Within GW (G0W0 from PBE), orthorhombic HfZrO4 [No. 65] (+0.5% biaxial strain parallel to (001)) is found to have a calculated smallest direct gap of 5.102 eV.
Within vdW-DF2, MgS [P63mc] (at 12 GPa) is found to have a calculated smallest direct gap of 4.442 eV.
Within GW (G0W0 from PBE), cubic CaZrO3 [Pm-3m] is found to have a calculated smallest direct gap of 5.304 eV.
Within HSE03, tetragonal Li5Cl4Br [No. 139] is found to have a calculated smallest direct gap of 7.156 eV.
Within PBEsol, tetragonal Hf3SnS8 [No. 121] is found to have a calculated smallest direct gap of 1.160 eV.
cubic Ba2ZrTiO6 [No. 225] was studied in HSE06, where its calculated smallest direct gap equals 3.913 eV.
monoclinic In2GaAlAs4 [No. 6] ((100) biaxial strain, ε∥ = +3%, ε⊥ = 0) was studied in HSE06, where its calculated smallest direct gap equals 0.387 eV.
Within PBEsol, tetragonal TaSbO5 [No. 107] is found to have a calculated smallest direct gap of 1.988 eV.
cubic SrCaZrTiO6 [No. 216] was studied in PBE, where its calculated smallest direct gap equals 2.475 eV.
tetragonal GaBP2 [No. 115] was studied in r2SCAN+D3(BJ), where its calculated smallest direct gap equals 0.957 eV.
GeSi2O6 [C2] (+1.5% uniaxial strain along [001], other dimensions held) was studied in PBEsol, where its calculated smallest direct gap equals 4.681 eV.
tetragonal Li4NaF5 [No. 139] ([001], [100] shear strain component = +3.38%) was studied in HSE06+D3(BJ), where its calculated smallest direct gap equals 10.21 eV.
Ba2LaNbO6 [C2/m] (-3.6% biaxial strain in the (001) plane) was studied in HSE06@PBE, where its calculated smallest direct gap equals 5.119 eV.
Within GW (G0W0 from PBE), orthorhombic Ge2SSe [No. 31] ([100], [001] shear strain component = +1.2%) is found to have a calculated smallest direct gap of 1.592 eV. Measurements on unstrained Ge2SSe (alloy, Pnma) find a smallest direct gap of 1.38 eV (polarised absorption and photoreflectance).
Within HSE06@PBE, orthorhombic PbBiO2Cl [No. 63] (-2% biaxial strain parallel to (100)) is found to have a calculated smallest direct gap of 2.878 eV. When PbBiO2Cl (Cmcm) is measured, the optical gap is 2.45 eV (at an unstated temperature, by diffuse reflectance, on a powder).
Within RPBE, tetragonal Sr3Sn2O7 [No. 139] is found to have a calculated smallest direct gap of 2.669 eV.
monoclinic SnO2 [No. 5] (+2% biaxial strain parallel to (001)) was studied in revPBE+D3, where its calculated smallest direct gap equals 2.415 eV. In the lab, unstrained SnO2 (tetragonal, P42/mnm) shows a band gap of 3.6 eV.
trigonal LaAgOS [No. 156] (+0.8% biaxial strain parallel to (0001)) was studied in HSE06@PBE, where its calculated smallest direct gap equals 1.367 eV.
Within r2SCAN, orthorhombic Sc5In3N8 [No. 25] is found to have a calculated smallest direct gap of 1.385 eV.
Within PBE, hexagonal YH3O3 [No. 176] (at the lattice parameters of GdH3O3) is found to have a calculated smallest direct gap of 3.659 eV.
KHF2 [I4/mcm] (+2.4% biaxial strain in the (110) plane) was studied in HSE06@PBE, where its calculated smallest direct gap equals 9.538 eV.
MgCdZn2O4 [P3m1] was studied in PBEsol+U, where its calculated smallest direct gap equals 0.520 eV.
Within HSE06@PBE, rhombohedral MgSiO3 [No. 155] ([1-100] axis strained uniaxially by -1.2%) is found to have a calculated smallest direct gap of 7.007 eV. Experimentally, unstrained MgSiO3 (enstatite, Pbca) has a band gap of 8.8 eV (300 K, normal-incidence specular reflectance).
Within GW (G0W0 from PBE), InAlN2 [P3m1] is found to have a calculated smallest direct gap of 1.712 eV. When Al0.5In0.5N (alloy, wurtzite, P63mc) is measured, the optical gap is 2.56 eV (film, sputtered on sapphire, degenerate n-type 10^20-10^21 cm-3, Burstein-Moss shifted).
Within HSE06@PBE, a 2D slab of WS2 is found to have a calculated smallest direct gap of 2.482 eV.
cubic double perovskite Sr2GaSbO6 (+1% biaxial strain parallel to (110)) was studied in HSE06@PBE, where its calculated smallest direct gap equals 2.609 eV.
Within PBEsol, a sheet of WSSe (-0.5% biaxial strain in its plane) is found to have a calculated smallest direct gap of 1.726 eV.
cotunnite (PbCl2) was studied in HSE06, where its calculated smallest direct gap equals 5.006 eV. In experiments on PbCl2 (Pnma), the band gap is 4.86 eV (probably a direct gap, at an unstated temperature, from optical spectra, on microcrystals embedded in NaCl).
cubic LiCdF3 [No. 221] was studied in GW (G0W0 from PBE), where its calculated smallest direct gap equals 7.444 eV.
orthorhombic Pb2ZrTiO6 [No. 25] (+2.25% biaxial strain parallel to (010)) was studied in PBE0, where its calculated smallest direct gap equals 4.376 eV.
Within HSE06@PBE, triclinic SiO2 [No. 1] (-0.5% biaxial strain parallel to (001)) is found to have a calculated smallest direct gap of 7.501 eV. When unstrained SiO2 (P42/mnm) is measured, the optical gap is 8.75 eV (single crystal, 290 K, optical absorption threshold).
fluorite TiO2 was studied in HSE06, where its calculated smallest direct gap equals 3.363 eV. In the lab, TiO2 (anatase, I41/amd) shows a smallest direct gap of 3.5 eV.